DFT results

## Al2B3N4P (space group Imm2), +1.12% shear strain between [001] and [100]
MACE-MPA-0+D3(BJ) (machine-learned potential) results
energy relative to the unstrained cell: 0.508 meV/atom
shear stress: 1.671 GPa

## B3AlN2P2 (space group No. 156)
r2SCAN results
volume: 10.2 Å³ per atom

## MgCoTi2O6 (space group No. 146)
PET-OMat-S (machine-learned potential) results
shear modulus (Hill average): 72.81 GPa
Young's modulus (Hill average): 190.3 GPa
elastic constant C11: 300.7 GPa
elastic constant C12: 142.3 GPa
elastic constant C13: 94.48 GPa
elastic constant C33: 235.1 GPa

## In3Cu5O4 (space group No. 5), +2% biaxial strain in the (001) plane, other dimensions held
r²SCANh results
remark: doubtful
calculated smallest direct gap: 0.638 eV

## Sr2SeSO2 (space group No. 9), +3% biaxial strain in the (001) plane
HSE06@PBE results
calculated smallest direct gap: 2.572 eV

## InTe, ultrathin sheet
PBEsol results
electron effective mass: 0.34 electron masses

## CsNiI3 (space group No. 194)
PBE results
volume: 39.6 Å³ per atom
expt.: volume = 36.41 Å³/atom (100 K, diffraction)

## Nb2CrN3 (space group No. 187)
rSCAN results
density of states within about 0.4 eV of the Fermi level: 0.372 states/eV per atom
spin polarisation near the Fermi level: 51.76 %
largest spin moment on one atom: 2.615 μB

## MoPF (space group No. 187)
vdW-DF results
density of states within about 0.2 eV of the Fermi level: 0.969 states/eV per atom
spin polarisation near the Fermi level: 35.08 %

## Nb3AsP2 (space group Cm), Cm order with 50% unlike pairs
PET-MAD-S 1.6 (machine-learned potential) results
formation energy: -1.00 eV per atom

## NbW3 (space group No. 65), +1.5% biaxial strain in the (001) plane
PBEsol results
volume: 16.3 Å³ per atom

## TaNbTiSi6 (space group No. 3)
r2SCAN results
density of states within about 0.2 eV of the Fermi level: 0.234 states/eV per atom

## In2ScSbSe2Te4, ultrathin sheet
HSE06 results
calculated smallest direct gap: 1.019 eV

## Si6GeSn5 (space group No. 8), +4.5% shear strain between [010] and [001]
PBEsol results
mean distance to the nearest neighbour: 2.461 Å
shortest distance from Sn to its first shell of neighbours: 2.569 Å
longest distance from Sn to its first shell of neighbours: 2.836 Å

## NbO2 (space group No. 141), -1.5% biaxial strain in the (110) plane
PBEsol results
volume: 11.4 Å³ per atom
expt.: unstrained NbO2 (I41/a): volume = 11.71 Å³/atom (diffraction)

## GeZnO2 (space group No. 99)
rev-vdW-DF2 results
remark: doubtful
hole mass (harmonic mean over directions): 1.245 m_e